DFT results

Task: estimate the r2SCAN+rVV10 result for Sr5RaTe6 (C2/m, no. 12).
Answer: formation energy -2.02 eV per atom

Task: estimate the r2SCAN result for elpasolite Cs2KInF6 (Fm-3m).
Answer: formation energy -3.02 eV per atom

Task: estimate the r2SCAN+U result for InMnF5 (C2/c, no. 15).
Answer: log moment slope with log volume 0.01 and hydrostatic bulk modulus 65.2 GPa

Task: estimate the r2SCAN result for AlLiP4O12 (Pbcn, no. 60).
Answer: electrons per atom (filled shells, Al 3p) 0.7, band centre from the valence band top (filled shells, Al 3p) -5.31 eV, electrons per atom (filled shells, P 3p) 1.1, band centre from the valence band top (filled shells, P 3p) -5.64 eV, electrons per atom (filled shells, O 2p) 5.0 and band centre from the valence band top (filled shells, O 2p) -2.82 eV

Q: What does r2SCAN give for Fe2Ti4O (Fd-3m, no. 227)?
A: The reflectance (450 nm) is 52 %, the reflectance (550 nm) is 51 %, the reflectance (633 nm) is 52 % and the reflectance (650 nm) is 54 %.

Task: estimate the r2SCAN result for ordered W0.5Mo0.5Cr (P4/mmm, no. 123).
Answer: interband ε2 (3 eV) 28 and interband ε2 (5 eV) 18

Task: estimate the r2SCAN+U+rVV10 result for In2MnI8 (C2/m, no. 12).
Answer: electron mass (along a) 0.34 m_e, electron mass (along b) 0.50 m_e and electron mass (normal to the ab plane) 3.2 m_e

Q: What does r2SCAN give for Mg2CrTi3S8 (R-3m)?
A: The mean Bader basin volume (Mg) is 6.3 Å³, the mean Bader basin volume (Cr) is 10.2 Å³, the mean Bader basin volume (Ti) is 9.8 Å³ and the mean Bader basin volume (S) is 27.9 Å³.

Q: What does r2SCAN give for Pt2CuIn (P4/mmm)?
A: The electrons per atom (filled shells, Pt 5d) is 9.1, the band centre from the Fermi level (filled shells, Pt 5d) is -3.24 eV, the electrons per atom (filled shells, Cu 3d) is 9.7, the band centre from the Fermi level (filled shells, Cu 3d) is -2.55 eV, the electrons per atom (filled shells, In 5s) is 1.2 and the band centre from the Fermi level (filled shells, In 5s) is -6.63 eV.

Task: estimate the r2SCAN result for ordered LaPd2In0.5Al1.5 (P-4m2, no. 115).
Answer: interband ε2 (0.5 eV) 93, interband ε2 (0.75 eV) 58, interband ε2 (1 eV) 37, interband ε2 (1.25 eV) 26, interband ε2 (1.5 eV) 18 and interband ε2 (2 eV) 11

Q: What does r2SCAN give for AgSbO3 (C2/m, no. 12)?
A: The calculated least direct gap is 0.66 eV and the calculated band gap with spin-orbit coupling is 0.63 eV.
When AgSbO3 (Fd-3m) is measured, the band gap is 2.3 eV (powder, spectroscopic ellipsometry). When AgSbO3 (phase not stated) is measured, the band gap is 2.3 eV.

Q: What does r2SCAN give for Ni4Zn5Ga (C2/m)?
A: The interband ε2 (0.5 eV) is 92, the interband ε2 (0.75 eV) is 54, the interband ε2 (1 eV) is 26, the interband ε2 (1.25 eV) is 21, the interband ε2 (1.5 eV) is 22 and the interband ε2 (2 eV) is 13.